Simulation summary

Sc4InGaN6 (space group C2/m, #12), (001) biaxial strain, ε = -4.5% by DFT-PBE → average volume per atom 11.0 Å³/atom
PbTe (space group Fm-3m), at 4 GPa by DFT-PBEsol → average volume per atom 31.0 Å³/atom [lab value: PbTe (Fm-3m) at ambient pressure: volume 33.90 Å³/atom (diffraction)]
Si3Ge5 (space group Pm), +1% biaxial strain in the (010) plane by DFT-PBE → average volume per atom 22.9 Å³/atom
MgGePb2N4 (space group Ama2, #40) by optB88-vdW → average volume per atom 16.4 Å³/atom
CoAl (cobalt aluminide) (space group Imma, #74) by DFT-PBE → average volume per atom 12.2 Å³/atom
B2 ErZn (space group Pm-3m, #221), +2% uniaxial deformation along [110] by DFT-PBEsol → average volume per atom 21.8 Å³/atom
Bi5PSe3Te3 (space group P3m1, #156) by rVV10 → average volume per atom 31.8 Å³/atom
LiNi2Sn (space group Fm-3m, #225), (110) biaxial strain, ε = +2% by DFT-PBE → average volume per atom 13.9 Å³/atom [lab value: unstrained LiNi2Sn (Fm-3m): volume 13.25 Å³/atom (diffraction)]
InAlBi2 (space group P-4m2, #115), (001) biaxial strain, ε = +2.4% by PET-MAD-S 1.6 (machine-learned potential) → average volume per atom 35.9 Å³/atom
cubic perovskite KMnF3 (space group Pm-3m), spins alternating (111) planes by DFT-PBEsol → average volume per atom 14.4 Å³/atom [lab value: KMnF3 (Pm-3m): volume 14.68 Å³/atom (240 K, diffraction)]
Co5Ag6Cu (space group P3m1, #156), (10-10) biaxial strain, ε = -3.6% by MACE-MPA-0 (machine-learned potential) → average volume per atom 14.3 Å³/atom
CdBeSSe (space group P3m1) by DFT-r2SCAN → average volume per atom 21.1 Å³/atom